Calculated properties

Formula	Symmetry	Method	Result	experiment
NpO2(IO3)	Pna21	HSE06	calculated Eg^dir 3.96 eV	-
In2Sn2Se5	C2/m	r2SCAN+rVV10	calculated Eg^dir 0.40 eV; calculated electronic band gap Eg with SOC included 0.26 eV	-
TlWBr3Cl3	Cm	HSE06	calculated Eg^dir 1.20 eV	-
Cs4MoF7	C2/m	HSE06	calculated Eg^dir 3.92 eV	-
FePa(PO4)2	P-1	HSE06	calculated Eg^dir 2.97 eV	-
K2ThF6	Immm	HSE06	calculated Eg^dir 9.05 eV; calculated electronic band gap Eg with SOC included 8.84 eV; calculated lowest direct energy gap with spin–orbit effects 8.90 eV	-
NaAgVBr6	C2	HSE06	calculated Eg^dir 1.03 eV	-
NaHgNpBr6	P312	r2SCAN+U	calculated Eg^dir 1.11 eV; calculated electronic band gap Eg with SOC included 0.85 eV	-
PtC10N2H8Cl4	P-1	HSE06	calculated Eg^dir 3.56 eV; calculated electronic band gap Eg with SOC included 3.31 eV; calculated lowest direct energy gap with spin–orbit effects 3.34 eV	-
La2TiS5	Pnma	HSE06	calculated Eg^dir 1.64 eV; calculated electronic band gap Eg with SOC included 1.63 eV	-
InHf3F15	R-3c	HSE06	calculated Eg^dir 8.55 eV; calculated electronic band gap Eg with SOC included 8.55 eV; calculated lowest direct energy gap with spin–orbit effects 8.55 eV	-
NaCd2F5	Cmcm	HSE06	calculated Eg^dir 5.63 eV; calculated electronic band gap Eg with SOC included 5.43 eV	-
Li3Ca2OsO6	C2/m	HSE06	calculated Eg^dir 2.99 eV	-
Ca2GaTaO6	C2/m	HSE06	calculated Eg^dir 5.71 eV; calculated electronic band gap Eg with SOC included 5.69 eV; calculated lowest direct energy gap with spin–orbit effects 5.69 eV	-
K3NbTe2S2	Fmm2	HSE06	calculated Eg^dir 2.04 eV; calculated electronic band gap Eg with SOC included 1.97 eV; calculated lowest direct energy gap with spin–orbit effects 1.97 eV	-
Fr2NiPo2	Immm	r2SCAN+rVV10	calculated Eg^dir 0.81 eV; calculated electronic band gap Eg with SOC included 0.27 eV; calculated lowest direct energy gap with spin–orbit effects 0.74 eV	-
Ac4CoCl5	Immm	HSE06	calculated Eg^dir 0.51 eV	-
BiNbO4	I41/a	HSE06	calculated Eg^dir 4.25 eV; calculated electronic band gap Eg with SOC included 3.69 eV; calculated lowest direct energy gap with spin–orbit effects 3.90 eV	BiNbO4 (P-1): band gap = 3.36 eV (powder, diffuse reflectance); BiNbO4 (Pnna): optical gap = 3.08 eV (at an unstated temperature, by diffuse reflectance, on a polycrystal)
Bi2Pd3O8	C2/m	HSE06	calculated Eg^dir 1.55 eV	-
Tl3CeSc2S6	C2/m	HSE06	calculated Eg^dir 2.19 eV	-
AgTaS3	Cmcm	HSE06	calculated Eg^dir 0.81 eV; calculated electronic band gap Eg with SOC included 0.41 eV; calculated lowest direct energy gap with spin–orbit effects 0.82 eV	-
C6H16N2O6P2Pb	C2/c	HSE06	calculated Eg^dir 5.20 eV; calculated electronic band gap Eg with SOC included 4.57 eV; calculated lowest direct energy gap with spin–orbit effects 4.61 eV	-
CsHgScF6	P312	HSE06	calculated Eg^dir 5.43 eV; calculated electronic band gap Eg with SOC included 5.30 eV; calculated lowest direct energy gap with spin–orbit effects 5.30 eV	-
NaBa4Mn2O9	P321	HSE06	calculated Eg^dir 0.21 eV	-